First-principles data

- hexagonal titanium diboride: PET-OMAD-S (machine-learned potential) shear modulus (Hill average) 248.3 GPa, Young's modulus (Hill average) 555.5 GPa, elastic constant C11 638.1 GPa, elastic constant C12 61.10 GPa, elastic constant C13 92.18 GPa, elastic constant C33 441.5 GPa; vs observed: shear modulus 230 GPa (300 K), Young's modulus 540 GPa (C32 hexagonal), C11 671 GPa (hexagonal), C12 48 GPa (single crystal, dynamic resonance), C13 98.4 GPa (single crystal, 300 K, rectangular parallelepiped resonance), C33 440 GPa (single crystal)
- tetragonal NbTi2CN2 (I4mm): SevenNet-l3i5 (machine-learned potential) shear modulus (Hill average) 149.4 GPa, Young's modulus (Hill average) 377.3 GPa, elastic constant C11 469.9 GPa, elastic constant C12 211.1 GPa, elastic constant C13 137.6 GPa, elastic constant C33 474.3 GPa